We ran r2SCAN+rVV10 on (N2O)(CF4)2(PF5)5 (space group R3m) and found that its volume is 12.8 Å³/atom. When Ta13W6Pb intermetallic (space group Cmcm) is calculated with r2SCAN+rVV10, the volume is 17.8 Å³/atom. We ran r2SCAN on Y3InAs2Te2 (space group R3m) and found that its volume is 29.3 Å³/atom. We ran r2SCAN+rVV10 on AcSBr (space group Pnma) and found that its volume is 28.5 Å³/atom. We ran r2SCAN+rVV10 on ordered Sn0.75Ge0.25Se (space group Pmc2_1) and found that its volume is 26.4 Å³/atom. We ran HSE06 on lanthanum iridium oxide (La13Ir3O24) (space group R-3) and found that its volume is 15.9 Å³/atom. When Pb12Ti11TcO35F (space group Fmm2) is calculated with HSEsol, the volume is 12.4 Å³/atom. When ordered In0.5Ga0.5F2 (space group Pnma) is calculated with r2SCAN, the volume is 14.4 Å³/atom. We ran r2SCAN+rVV10 on 2H-WTe2 (space group P6_3/mmc) and found that its volume is 25.8 Å³/atom. When Cu4Ga3BTe8 (space group C2) is calculated with r2SCAN+rVV10, the volume is 25.5 Å³/atom. We ran PBEsol on Sc6B8NF (space group P3m1) and found that its volume is 10.6 Å³/atom. When Sr2Sn4Te2Se3S (space group P3m1) is calculated with r2SCAN+rVV10, the volume is 29.5 Å³/atom. We ran r2SCAN+U on lithium magnesium iron oxide (Li3Mg2FeO6) (space group C2/m) and found that its volume is 8.8 Å³/atom. When Ni2SnTe2Se (space group P2_1) is calculated with r2SCAN, the volume is 20.2 Å³/atom. We ran r2SCAN+rVV10 on copper nickel cobalt telluride (CuNi2CoTe8) (space group P-3m1) and found that its volume is 22.7 Å³/atom. When GeSe2 (space group P-3m1) is calculated with r2SCAN+D4, the volume is 23.2 Å³/atom. We ran HSE06 on calcium indium gallium oxide (CaInGaO4) (space group Pnma) and found that its volume is 13.2 Å³/atom. When nickel boride (Ni3B) (space group Pnma) is calculated with r2SCAN, the volume is 9.2 Å³/atom. Measurements on it find a volume of 9.48 Å³/atom (293 K, diffraction). When ThBi2 (space group Pnma) is calculated with r2SCAN+rVV10, the volume is 31.9 Å³/atom. Experiment gives ThBi2 (P4/nmm) a volume of 31.27 Å³/atom (diffraction). When calcium titanium oxide (CaTi2O4) (space group Cmcm) is calculated with r2SCAN, the volume is 10.7 Å³/atom. As measured, it has a volume of 10.87 Å³/atom (diffraction). We ran r2SCAN+rVV10 on Li2CaO2 (space group P63/mmc) and found that its volume is 11.9 Å³/atom. We ran HSE06 on Cs2K4SeS2 (space group P-3m1) and found that its volume is 39.2 Å³/atom. When yttrium zirconium germanide (YZrGe2) (space group Amm2) is calculated with r2SCAN+rVV10, the volume is 20.4 Å³/atom. We ran r2SCAN on rubidium bismuth oxide (RbBiO3) (space group Pnma) and found that its volume is 17.6 Å³/atom.